| Crystal | Symmetry | System | Theory | Volume per atom [Å³/atom] | measured |
|---|---|---|---|---|---|
| monoclinic Pb₁₁GaSn₄Te₁₆ | Cm | - | HSEsol | 32.2 | - |
| rhombohedral As₂Se₃ | R3̄m | - | r2SCAN+D4 | 23.2 | As2Se3 (P21/c): volume 25.62 Å³/atom (diffraction) |
| InGeTe2 | R-3m | - | DFT-r2SCAN | 28.4 | - |
| triclinic Ge₆Sb₇Te₁₆ | P1 | no spin | r2SCAN+rVV10 | 31.3 | - |
| AgBi3 | Imm2 | - | r2SCAN+D4 | 29.0 | - |
| Ba8Sr7CdTi16O48 | I4mm | - | r2SCANh | 12.4 | - |
| hexagonal Ta₂Cr₃Si | P6₃/mmc | - | DFT-r2SCAN | 13.6 | - |
| hexagonal Sc₆ReSb₂ | P6̄2m | - | r2SCAN+rVV10 | 22.4 | - |
| Ta8Os | I4/mmm | - | DFT-r2SCAN | 17.5 | - |
| Sr2Al3Ge | R-3m | - | DFT-r2SCAN | 22.9 | - |
| trigonal V₁₈Mo₁₈C₁₇O | P3m1 | no spin | DFT-r2SCAN | 11.6 | - |
| rhombohedral NaPrSe₂ | R3̄m | - | r2SCAN+rVV10 | 27.3 | - |
| tetragonal Zn₂TeSe | I4̄2d | - | r2SCAN+rVV10 | 25.1 | - |
| orthorhombic Sc₁₁Ga₂₀WO₄₈ | F222 | - | DFT-r2SCAN | 10.6 | - |
| tetragonal ZnNi₂O₄ | I4₁/a | - | DFT-r2SCAN | 9.8 | - |
| cubic Ta₂NbIr | Fm3̄m | - | DFT-r2SCAN | 16.6 | - |
| orthorhombic MoFeSi | Pnma | - | DFT-r2SCAN | 13.1 | - |
| orthorhombic Pb₁₅CdZr₁₆O₄₈ | Imm2 | - | DFT-HSE06 | 14.5 | - |
| monoclinic ScMoO₄ | C2/m | - | DFT-r2SCAN | 11.5 | - |
| triclinic Pt₃V(SO₄)₄ | P1̄ | - | DFT-r2SCAN | 14.5 | - |
| SrAl2O4 | P21 | - | r2SCAN+rVV10 | 13.5 | volume 13.71 Å³/atom (diffraction) |
| orthorhombic ZnSnN₂ | Pna2₁ | - | r2SCAN+rVV10 | 13.4 | - |
| Sc6Bi5Te | C2/m | - | DFT-PBEsol | 25.9 | - |
| monoclinic Cu₂ZnSnTe₃Se | Cm | - | DFT-r2SCAN | 27.2 | - |
| monoclinic Pb₂CdTeO₆ | C2/c | - | r2SCAN+rVV10 | 13.9 | - |
| tetragonal BaMg₈Al₄ | I4/mmm | - | revTPSS | 22.2 | - |
| monoclinic MoCrC | P2₁/c | no spin | DFT-r2SCAN | 11.1 | - |
| triclinic Bi₃SbO₇ | P1̄ | - | DFT-HSE06 | 15.1 | volume 14.88 Å³/atom (diffraction) |
| tetragonal La₃Ru₂B₂N₃ | I4/mmm | - | DFT-r2SCAN | 14.9 | - |
| orthorhombic LaNi₂Cu₂Al | Cmmm | - | DFT-r2SCAN | 15.5 | - |
| orthorhombic MoRu₆Ga₅ | Cmmm | - | DFT-r2SCAN | 13.7 | - |
| Mg3N2 | P-3m1 | - | DFT-r2SCAN | 11.4 | - |